DFT results

| crystal | symmetry | system | experiment | method | result |
|---|---|---|---|---|---|
| Au4Ag | C2/m, #12 | +0.5% [010] uniaxial strain | - | EAM (force field) | volume 16.9 Å³ per atom |
| SnSe2 | P6222 | - | SnSe2 (P-3m1): smallest direct gap 1.62 eV (optical measurement) | HSE06 hybrid DFT | computed smallest direct gap 0.874 eV |
| TiMoCN | Cm, #8 | - | - | DFT (PBEsol) | volume 10.6 Å³ per atom |
| Fe2Ta4S5Se5 | Cm, #8 | without spin polarization | - | DFT-LDA | density of states within about 0.4 eV of the Fermi level 0.419 states/eV per atom |